Simulation summary

PBE run on Ti2CuAl [P4/mmm] finished: density of states within about 0.2 eV of the Fermi level = 0.924 states/eV per atom
LDA run on B2 MgLi finished: density of states within about 0.2 eV of the Fermi level = 0.407 states/eV per atom, mean Fermi velocity = 9.142 10⁵ m/s
r²SCAN run on dhcp silver finished: density of states within about 0.2 eV of the Fermi level = 0.265 states/eV per atom, mean Fermi velocity = 14.17 10⁵ m/s, Drude plasma energy (mean over directions) = 9.146 eV, Drude plasma energy (in the basal plane) = 9.104 eV, Drude plasma energy (along c) = 9.228 eV, resistivity times mean free path, ρλ (mean over directions) = 8.623 10⁻¹⁶ Ω m²; vs lab value: Ag (Fm-3m): plasma energy = 8.9 eV (Drude fit to optical data), plasma energy = 9.12 eV (Drude model), plasma energy = 9.01 eV (from infrared optical properties)
PBE run on CuAl [P-6m2] finished: density of states within about 0.2 eV of the Fermi level = 0.241 states/eV per atom, mean Fermi velocity = 8.500 10⁵ m/s
r²SCAN run on L12 PdAu3 (remark: doubtful) finished: density of states within about 0.2 eV of the Fermi level = 0.334 states/eV per atom
PBE run on hexagonal close-packed lutetium finished: density of states within about 0.2 eV of the Fermi level = 1.716 states/eV per atom, mean Fermi velocity = 2.989 10⁵ m/s
PBEsol run on L21 InCu2Ti finished: density of states within about 0.2 eV of the Fermi level = 0.476 states/eV per atom, mean Fermi velocity = 4.490 10⁵ m/s, shear modulus (Hill average) = 52.90 GPa, Young's modulus (Hill average) = 140.9 GPa, elastic constant C11 = 169.2 GPa, elastic constant C12 = 124.4 GPa
r²SCAN run on hcp yttrium finished: density of states within about 0.2 eV of the Fermi level = 1.865 states/eV per atom, mean Fermi velocity = 2.800 10⁵ m/s, Drude plasma energy (mean over directions) = 3.894 eV, Drude plasma energy (in the basal plane) = 3.186 eV, Drude plasma energy (along c) = 5.019 eV, resistivity times mean free path, ρλ (mean over directions) = 10.88 10⁻¹⁶ Ω m²
vdW-DF-cx run on Hf2VCN2 [P3m1] finished: density of states within about 0.2 eV of the Fermi level = 0.383 states/eV per atom
PBE run on Cu (copper) finished: density of states within about 0.2 eV of the Fermi level = 0.306 states/eV per atom, mean Fermi velocity = 10.86 10⁵ m/s
PBEsol run on Nb3VN4 [P-6m2] finished: density of states within about 0.2 eV of the Fermi level = 0.273 states/eV per atom
PBEsol run on cubic Pt2Sr [Fd-3m, no. 227] finished: density of states within about 0.2 eV of the Fermi level = 0.682 states/eV per atom, Drude plasma energy (mean over directions) = 4.558 eV, resistivity times mean free path, ρλ (mean over directions) = 11.68 10⁻¹⁶ Ω m²
r²SCAN run on tetragonal Ru2TaTi [P4/mmm, no. 123] finished: density of states within about 0.2 eV of the Fermi level = 0.733 states/eV per atom, mean Fermi velocity = 3.329 10⁵ m/s, Drude plasma energy (mean over directions) = 4.484 eV, Drude plasma energy (in the basal plane) = 4.482 eV, Drude plasma energy (along c) = 4.487 eV, resistivity times mean free path, ρλ (mean over directions) = 10.78 10⁻¹⁶ Ω m²
r²SCAN run on rock-salt YAs [Fm-3m], -4.5% biaxial strain in the (001) plane, other dimensions held finished: density of states within about 0.2 eV of the Fermi level = 0.091 states/eV per atom, Drude plasma energy (mean over directions) = 2.325 eV, Drude plasma energy (along c) = 2.196 eV, resistivity times mean free path, ρλ (mean over directions) = 68.30 10⁻¹⁶ Ω m², resistivity times mean free path, ρλ (in the basal plane) = 65.22 10⁻¹⁶ Ω m², resistivity times mean free path, ρλ (along c) = 75.45 10⁻¹⁶ Ω m²
PBEsol run on β-tin [I41/amd, no. 141], (001) biaxial strain, ε = -1% finished: density of states within about 0.2 eV of the Fermi level = 0.457 states/eV per atom, mean Fermi velocity = 12.97 10⁵ m/s, Drude plasma energy (mean over directions) = 9.146 eV, Drude plasma energy (in the basal plane) = 9.429 eV, Drude plasma energy (along c) = 8.553 eV, resistivity times mean free path, ρλ (mean over directions) = 8.271 10⁻¹⁶ Ω m²
r²SCAN run on D022 Pd3Nb, shear strain of +2.4% between the [001] and [110] directions finished: density of states within about 0.2 eV of the Fermi level = 0.451 states/eV per atom, mean Fermi velocity = 4.763 10⁵ m/s, energy relative to the unstrained cell = 3.102 meV/atom, shear stress = 2.716 GPa
r²SCAN run on B2 WMo [Pm-3m] finished: density of states within about 0.2 eV of the Fermi level = 0.467 states/eV per atom, mean Fermi velocity = 6.577 10⁵ m/s, Drude plasma energy (mean over directions) = 7.352 eV, resistivity times mean free path, ρλ (mean over directions) = 7.513 10⁻¹⁶ Ω m²
MS2 run on L21 AlPd2Sc finished: density of states within about 0.2 eV of the Fermi level = 0.456 states/eV per atom, mean Fermi velocity = 6.626 10⁵ m/s
PBE run on WC-type molybdenum phosphide, uniaxial [11-20] strain of -1.5%, laterally clamped finished: density of states within about 0.2 eV of the Fermi level = 0.390 states/eV per atom, mean Fermi velocity = 6.211 10⁵ m/s, Drude plasma energy (mean over directions) = 5.476 eV, resistivity times mean free path, ρλ (mean over directions) = 11.21 10⁻¹⁶ Ω m², energy relative to the unstrained cell = 3.584 meV/atom, uniaxial stress, positive in tension = -5.337 GPa
PBEsol run on rhombohedral InBNAs [R3m, no. 160] (remark: doubtful) finished: density of states within about 0.2 eV of the Fermi level = 0.187 states/eV per atom
PBEsol run on cubic SnAg2Pd [Fm-3m, no. 225] finished: density of states within about 0.2 eV of the Fermi level = 0.348 states/eV per atom, mean Fermi velocity = 9.356 10⁵ m/s
LDA run on hexagonal WTaN2 [P-6m2, no. 187] finished: density of states within about 0.2 eV of the Fermi level = 0.393 states/eV per atom, mean Fermi velocity = 5.723 10⁵ m/s
revPBE run on WC-type NbN [P-6m2], +2% biaxial strain in the (11-20) plane finished: density of states within about 0.2 eV of the Fermi level = 0.096 states/eV per atom, energy relative to the unstrained cell = 17.86 meV/atom, mean in-plane stress, positive in tension = 12.91 GPa
WC run on cubic AlCu2Pt [Fm-3m, no. 225] finished: density of states within about 0.2 eV of the Fermi level = 0.318 states/eV per atom, mean Fermi velocity = 10.29 10⁵ m/s